Calculated properties

Within PET-OMAD-S+D3(BJ) (machine-learned potential), C6H10S2 (P21/c) (+0.75% biaxial strain in the (001) plane) is found to have a volume per atom of 9.8 Å³ per atom. elpasolite Cs2KGaF6 (+2% uniaxial strain along [001]) was studied in r2SCAN, where its volume per atom equals 18.3 Å³ per atom. Within PBEsol, EuNiSn3 (I4mm) (+1.6% biaxial strain in the (001) plane) is found to have a volume per atom of 23.6 Å³ per atom. SnPt2O6 (#12) was studied in SevenNet-l3i5+D3(BJ) (machine-learned potential), where its volume per atom equals 12.7 Å³ per atom. Experiment gives NaH6PO6 (P212121) at ambient pressure a volume of 9.77 Å³/atom (diffraction). Within r2SCAN, NaH6PO6 (#19) (at 2.5 GPa) is found to have a volume per atom of 8.7 Å³ per atom. Within rev-vdW-DF2, Sb2AgTe4 (P3m1) is found to have a volume per atom of 31.4 Å³ per atom. Ag3CuSe2 (#155) (-0.5% biaxial strain in the (11-20) plane) was studied in HSE03, where its volume per atom equals 21.5 Å³ per atom. In4Al2N5Sb (#156) was studied in rev-vdW-DF2, where its volume per atom equals 16.4 Å³ per atom. In experiments on unstrained ZnS (4-layer polytype, P63mc), the volume is 19.81 Å³/atom (diffraction). Within PET-MAD-S 1.6 (machine-learned potential), 4H-ZnS (-1% uniaxial strain along [1-100]) is found to have a volume per atom of 19.5 Å³ per atom. SnGe2 (#180) was studied in PET-OMAD-S (machine-learned potential), where its volume per atom equals 21.2 Å³ per atom. Experimentally, unstrained Cu3SbS4 (I-42m) has a volume of 19.49 Å³/atom (diffraction). Within PBEsol, famatinite Cu3SbS4 (+0.5% uniaxial strain along [001]) is found to have a volume per atom of 19.0 Å³ per atom. Ca2TiRh3 (R-3m) (+2.4% biaxial strain in the (11-20) plane) was studied in PBEsol, where its volume per atom equals 18.3 Å³ per atom. Within r2SCAN, PtAu (R-3m) is found to have a volume per atom of 16.3 Å³ per atom. Within PET-OMAD-S (machine-learned potential), NbTa2Pt2Al4 (#21) (at 4 GPa) is found to have a volume per atom of 15.7 Å³ per atom. Within MACE-MPA-0 (machine-learned potential), InAl2B2As5 (#1) (Cm order with 37% unlike pairs) is found to have a volume per atom of 20.5 Å³ per atom. ScAuIn5 (P4/mmm) (-2% uniaxial strain along [001]) was studied in r2SCAN+D3(BJ)-ATM, where its volume per atom equals 23.0 Å³ per atom. Sc3UCo6Ge2 (#156) (+2% biaxial strain in the (0001) plane) was studied in HSE06, where its volume per atom equals 14.2 Å³ per atom. Pb2CdSSe2 (I4mm) (+1.6% biaxial strain in the (001) plane) was studied in PET-MAD-S 1.6 (machine-learned potential), where its volume per atom equals 27.2 Å³ per atom. When unstrained CuGaO2 (Pna21) is measured, the volume is 11.90 Å³/atom (293 K, diffraction). beta-CuGaO2 (-1.6% biaxial strain in the (010) plane) was studied in r2SCAN, where its volume per atom equals 11.7 Å³ per atom. In3AlNAs3 (#156) was studied in GFN1-xTB (tight binding), where its volume per atom equals 22.7 Å³ per atom. TiVB6 (#8) was studied in MACE-MPA-0 (machine-learned potential), where its volume per atom equals 8.2 Å³ per atom. Within PBEsol, Ag2TiS3 (Cc) is found to have a volume per atom of 21.6 Å³ per atom. Measurements on Zr2Cu (I4/mmm) find a volume of 19.33 Å³/atom (diffraction). MoSi2-type Zr2Cu was studied in MACE-MPA-0 (machine-learned potential), where its volume per atom equals 19.6 Å³ per atom. As measured, C14H20CuF12N2O2 (P2/c) at ambient pressure has a volume of 10.31 Å³/atom (295 K, diffraction). Within SevenNet-0+D3(BJ) (machine-learned potential), C14H20CuF12N2O2 (#13) (at 1.5 GPa) is found to have a volume per atom of 8.6 Å³ per atom. Sr2LuBiO6 (#12) (-1.6% biaxial strain in the (010) plane) was studied in PBEsol, where its volume per atom equals 14.2 Å³ per atom. KrF2 (#225) (at 4 GPa) was studied in rVV10, where its volume per atom equals 16.9 Å³ per atom. Within PET-OMat-S (machine-learned potential), PuPt2Si2 (P4/nmm) (+0.5% biaxial strain in the (001) plane) (remark: not the ground state) is found to have a volume per atom of 17.7 Å³ per atom. Zr2TiSi2 (P4/mbm) was studied in PET-OMAD-S (machine-learned potential), where its volume per atom equals 17.2 Å³ per atom. Experimentally, unstrained C8H10N2O6 (P1) has a volume of 9.63 Å³/atom (293 K, diffraction). Within r2SCAN+D3(BJ), C8H10N2O6 (#1) (+2.4% uniaxial strain along [100]) is found to have a volume per atom of 9.0 Å³ per atom. In the lab, Si (Fd-3m) shows a volume of 20.02 Å³/atom (300 K, diffraction). Within r2SCAN, Si-II is found to have a volume per atom of 15.3 Å³ per atom. CoPt2Ni9 (P4/mmm) (-0.8% uniaxial strain along [100]) was studied in PBEsol, where its volume per atom equals 11.2 Å³ per atom. In experiments on CdF2 (Fm-3m), the volume is 13.03 Å³/atom (diffraction). CdF2 (#62) was studied in r2SCAN, where its volume per atom equals 12.1 Å³ per atom.